Computed values

| Compound | Space group | Method | Remark | Result | measured |
|---|---|---|---|---|---|
| SrMg₃Ga | P4/nmm | PBEsol | - | mass per unit volume 3.04 g/cc; density of states at the Fermi energy 0.35 per eV per atom | - |
| TaNb2 | I4/mmm | anisotropic Eliashberg theory in PBEsol | - | superconducting critical temperature T_c (anisotropic Migdal–Eliashberg) 11.3 K | - |
| Lu(BF₄)F₂ | P2₁/m | r2SCAN, of the electrons alone, at long wavelengths | - | n 1.399; birefringence 0.054 | - |
| LiAlS₂ | Pna2₁ | r²SCAN | - | calculated band gap E_g 4.8 eV | - |
| chalcopyrite CuGaS2 | I-42d | r2SCAN, averaged at 300 K | - | average effective mass of holes 0.91 m0 | hole mass = 0.69 m_e (single crystal, Hall-effect analysis) |
| RbAgF3 | I4/mcm | r²SCAN | - | total magnetic moment per atom 0.0 μB per atom | - |
| rutile-type ZrO2 | P42/mnm | PBEsol | - | total magnetic moment per atom 0.0 μB per atom | - |
| Mg₃H₄F₂ | C2/m | HSE06 | - | total magnetic moment per atom 0.0 μB per atom | - |
| double perovskite Ba₂CdWO₆ | Fm3̄m | r²SCAN | - | ΔE_f -2.6 eV atom⁻¹ | - |
| alpha-Cs₃Sb₂Cl₉ | P3̄m1 | r2SCAN+rVV10 with independent particles and HSE06's gap | - | high-frequency dielectric constant ε_∞ in the independent-particle approximation 3.98; Abbe value 8.6; polarization anisotropy of the absorption onset 0.18 eV; photovoltaic efficiency limit for an absorber thickness of 500 nm 4.0 %; optical absorption coefficient α at 589 nm 0.00 per μm | - |
| BaSc₂Si₃O₁₀ | P2₁/m | r2SCAN, Reuss's bound at 300 K | - | r2SCAN Reuss-averaged bulk modulus at 300 K 111.3 GPa | - |
| NaGeP | P63mc | r²SCAN | - | ΔE_f -0.4 eV atom⁻¹ | - |
| LuNiAs | F-43m | r2SCAN+rVV10 | - | wavenumber of the softest optical phonon 183 cm^-1; wavenumber of the highest vibrational mode at the Brillouin zone center with TO–LO splitting 214 cm^-1 | - |
| NaAuTe | P2₁/m | r2SCAN+rVV10 | - | mass per unit volume 6.78 g/cc; E_hull (compound itself excluded from the hull) 33 meV atom⁻¹; energy of cohesion 3.03 eV atom⁻¹ | - |
| BaMgSbH | P4/nmm | HSE06 | - | calculated direct gap E_g^dir 1.73 eV | - |
| HfZrS₆ | Pm | HSE06+D3 | - | calculated band gap E_g 1.9 eV | - |
| Ca₃Co₄Ge₄ | I4̄3m | r²SCAN | - | total magnetic moment per atom 0.0 μB per atom | - |
| HgNbS₂ | P6̄m2 | r2SCAN+rVV10 | - | average volume per atom 21 A^3/atom | - |
| Lu₂ReTc₃ | P6₃/mmc | r²SCAN | - | ΔE_f -0.3 eV atom⁻¹ | - |
| RbF | F4̄3m | HSE06 | - | calculated band gap E_g 6.6 eV | RbF (Fm-3m): band gap = 10.3 eV |
| NbReSi | P6̄2m | r²SCAN | - | intraband plasma energy at the r2SCAN level 2.83 eV; electrical resistivity of a square nanowire 8 nm wide at 300 K (r2SCAN) 71.0 micro-ohm cm; ρ_ph(77 K) from Ziman's formula with r2SCAN 17.83 micro-ohm cm; phonon-limited TCR at 300 K 0.37 % per K; electron transport lifetime τ_tr at 300 K (Drude model, r2SCAN) 5.2 fs; maximum-to-minimum directional resistivity ratio from the r²SCAN functional 3.06 | - |
| La₂O₂Se | P3̄m1 | r²SCAN | - | hole effective mass in the heaviest direction 3.27 m0; hole density-of-states effective mass 2.44 m0; VB1–VB2 splitting at the VBM 0.00 eV; minimum splitting between the top two valence bands near the VBM 0.00 eV | - |
| Pb₂PaO₄Cl | P4/mmm | r2SCAN+rVV10 | - | total magnetic moment per atom 0.0 μB per atom | - |
| PbLuInS₄ | Pnma | DD-r2SCANH with spin-orbit coupling | - | calculated band gap E_g 2.2 eV | - |
| Sr₃CaTl₁₂ | Im3̄m | PBEsol, at 300 K with vibrations | - | atomic volume at 300 K with phonon contributions (PBEsol) 29.32 A^3/atom | - |
| Sc₂(CN₂)₃ | P6₃/mcm | r2SCAN, of the electrons alone, at long wavelengths | - | n 2.047; birefringence 0.845 | - |
| LiAlF₄ | Imm2 | r²SCAN | - | mass per unit volume 1.91 g/cc; energy of cohesion 5.00 eV atom⁻¹ | - |
| MgInBr₃ | Cmcm | HSE06 | - | calculated direct gap E_g^dir 3.64 eV | - |
| Th₂GeWN₆ | R3 | TASK | - | calculated E_g,dir^TASK − E_g,fund^TASK 0.13 eV | - |
| AgPb₂Br₅ | C2/c | r2SCAN+rVV10 | - | total magnetic moment per atom 0.0 μB per atom | - |
| LiTi₂Rh₄In | P4/mmm | r2SCAN with the coupling to phonons | - | electronic specific heat coefficient γ calculated with r2SCAN 3.64 mJ/(mol K²) | - |
| Cs₂BaF₄ | I4/mmm | r2SCAN+rVV10 | without LO-TO splitting | highest optical phonon frequency at Γ 342 cm^-1 | - |